Ag3Ni2O4 (P63/mmc): calculated and measured properties

Volume
- calculated, r2SCAN meta-GGA: 11.6 Å³/atom
- calculated, r2SCAN+U: 11.72 Å³/atom
- lab: 11.72 Å³/atom (diffraction)